[PET-OMat-S (machine-learned potential)] rhombohedral PbHgS2 (space group R3m, rhombohedral) (remark: without LO-TO splitting): highest-frequency Γ mode without LO–TO splitting = 242 cm-1
[r2SCAN+D3(BJ)] trigonal PtMoSe2Te2 (space group P3m1, trigonal): theoretical density = 8.375 g/cm3, mean nearest-neighbour distance = 2.604 Å, unit-cell edge length a = 3.510 Å, unit-cell parameter c = 13.09 Å, average distance from the Pt site to its 6 nearest neighbors = 2.618 Å
[TASK] monoclinic PtP2 (space group C2/c, monoclinic) (remark: doubtful: the k-points may have missed a band edge, or a crossing of bands): reciprocal of the direction-averaged inverse hole effective mass = 0.537 m_0
[PBEsol] ZrSSe, sheet, +2% biaxial strain in its plane (remark: doubtful): EA = 5.17 eV
[HSE06@PBE] W3MoO12 (space group Pmm2), -1.5% uniaxial strain along [001]: calculated Eg^dir = 2.008 eV
[PBE] rhombohedral WMo (space group R3, rhombohedral), +1% uniaxial strain along [1-100], other dimensions held: mean nearest-neighbour distance = 2.609 Å, shortest W–neighbor distance in the first coordination shell = 2.533 Å, d_max from W to its first coordination shell = 3.127 Å
[LDA] orthorhombic TiWCN (space group Pmm2, orthorhombic) (remark: doubtful: it includes the strain energy of another functional's geometry): E_form = -0.74 eV/atom
[PBEsol] rhombohedral Zn2GaAl3O8 (space group R-3m, rhombohedral), on the lattice of Zn2InAl3O8 (remark: doubtful): reciprocal of the direction-averaged inverse hole effective mass = 0.782 m_0
[MACE-MPA-0+D3(BJ) (machine-learned potential)] monoclinic YLuTa2O8 (space group P2, monoclinic), +1.2% biaxial strain in the (010) plane: E_strain = 3.394 meV per atom, mean in-plane stress σ∥ (positive = tensile) = 3.677 GPa
[PBE] orthorhombic TiTaAl2 (space group Pmmm, orthorhombic), at 1.5 GPa: calculated bandgap = 0.00 eV
[r2SCAN] rocksalt LiH, +3% uniaxial strain along [110] (remark: without LO-TO splitting): highest-frequency Γ mode without LO–TO splitting = 651 cm-1; vs expt.: unstrained LiH (Fm-3m): highest zone-centre phonon = 592.4 cm⁻¹
[HSE06@PBE] InGaS2, freestanding sheet (remark: doubtful): EA = 4.27 eV